tetragonal In5AgSe8 (space group No. 111) / rev-vdW-DF2 / calculated VBM–CBM gap: 0.14 eV; vs measured: band gap = 1.1 eV (polycrystal, UV-vis absorption edge)
tetragonal sodium tantalate (space group No. 127) / HSE06 / calculated VBM–CBM gap: 3.79 eV; vs measured: NaTaO3 (perovskite): band gap = 4.0 eV (undoped photocatalyst)
cubic Sn3SrTe4 (space group No. 221) / r2SCAN+rVV10 / calculated VBM–CBM gap: 0.31 eV
orthorhombic InAg2K2 (space group No. 71) / r2SCAN / calculated VBM–CBM gap: 0.00 eV
tetragonal ZnMgS2 (space group No. 115) / HSE06 / calculated VBM–CBM gap: 3.85 eV
tetragonal Ti2HfO6 (space group No. 136) / HSE06 / calculated VBM–CBM gap: 3.74 eV
BaCu2Se2 (space group I4/mmm) / r2SCAN / calculated VBM–CBM gap: 0.69 eV; vs measured: BaCu2Se2 (Pnma): band gap = 1.63 eV (diffuse reflectance)
rhombohedral RhPb4Sb3O13 (space group No. 160) / r2SCAN / calculated VBM–CBM gap: 0.39 eV